Computed values

InGa6P3As4 in R3m by SCAN+rVV10 (remark: doubtful: it includes the strain energy of another functional's geometry) → heat of formation -0.37 eV/atom
Mg4ScSe5 in I4/mmm by MS0 (remark: doubtful: it includes the strain energy of another functional's geometry) → heat of formation -1.37 eV/atom
Al7PAs4Sb2 in R3m by DFT-LDA (remark: doubtful: it includes the strain energy of another functional's geometry) → heat of formation -0.35 eV/atom
Mg4RhCd2Ag in R-3m by SevenNet-0 (machine-learned potential) → heat of formation -0.24 eV/atom
WIr2Co in Amm2 by BEEF-vdW → heat of formation -0.24 eV/atom
C7H5BrS2 in P21 by r²SCAN (remark: doubtful: it includes the strain energy of another functional's geometry) → heat of formation 0.06 eV/atom
Hf3Co2Ru2Si5 in Pmm2 by r²SCAN → heat of formation -0.57 eV/atom
Zr6ZnBi2 in P-62m by GGA-PBEsol → heat of formation -0.40 eV/atom
Ca2MoRuO6 in C2/m by GGA-PBEsol → heat of formation -2.19 eV/atom
1T-titanium disulfide by DFT-LDA → heat of formation -1.48 eV/atom; vs expt.: formation enthalpy -407 kJ/mol, or -1.406 eV/atom (powder, thermochemical tables of Kubaschewski et al.)
Ru4AgRh3Co6 in Pm by SevenNet-l3i5 (machine-learned potential) → heat of formation 0.19 eV/atom
ZrTiSe4 in P2/m by SCAN (remark: doubtful: it includes the strain energy of another functional's geometry) → heat of formation -1.38 eV/atom
ScAlPAs in I41md by PET-MAD-S 1.6 (machine-learned potential) → heat of formation -0.90 eV/atom
CuSiBiS in R3m by HSE → heat of formation -0.13 eV/atom
CePdAs2 in P4/nmm by HSE (remark: doubtful: it includes the strain energy of another functional's geometry) → heat of formation -1.12 eV/atom
Ca4Ag3Ge in R-3m by r²SCAN → heat of formation -0.41 eV/atom
MgZn3SeSTe2 in Cm by r²SCAN → heat of formation -0.87 eV/atom
NbSn4 in I-42m by GGA-PBEsol → heat of formation -0.04 eV/atom
BaBi2 in C2/m by BEEF-vdW → heat of formation -0.60 eV/atom
TlMgSbBr6 in P312 by GGA-PBEsol → heat of formation -1.09 eV/atom
LiCuAl2Se2S2 in C2 by r2SCAN+rVV10 (remark: doubtful: it includes the strain energy of another functional's geometry) → heat of formation -1.13 eV/atom
Rb2LiAgBr2Cl2 in Pmm2 by PET-OMat-S (machine-learned potential) → heat of formation -1.56 eV/atom
niobium disulfide in P63/mmc by DFT-LDA (remark: doubtful: it includes the strain energy of another functional's geometry) → heat of formation -1.24 eV/atom; vs expt.: NbS2 (phase not stated): formation enthalpy -356 kJ/mol (298.15 K)
BaSr2CaTe4 in P2/m by GGA-PBEsol → heat of formation -1.69 eV/atom
ordered HgSe0.8Te0.2 in R3m by GAM → heat of formation -0.06 eV/atom
IrRh2Fe3Pt2 in Fmmm by r²SCAN (remark: doubtful: it includes the strain energy of another functional's geometry) → heat of formation -0.20 eV/atom
Cs2CoF5 in P4/mmm by DFT-LDA (remark: doubtful: it includes the strain energy of another functional's geometry) → heat of formation -2.63 eV/atom
aluminum antimonate in Cmcm by DFT-LDA (remark: doubtful: it includes the strain energy of another functional's geometry) → heat of formation -2.08 eV/atom
Rb2MgZnF6 in Fm-3m by GGA-PBEsol → heat of formation -2.91 eV/atom
Pd8In2SnPbSb4 in Cmmm by GGA-PBEsol → heat of formation -0.23 eV/atom
NaSnTe2 in I4/mcm by HSE (remark: doubtful: it includes the strain energy of another functional's geometry) → heat of formation -0.49 eV/atom
Ga3PBi2 in P4/mmm by GGA-PBEsol → heat of formation 0.11 eV/atom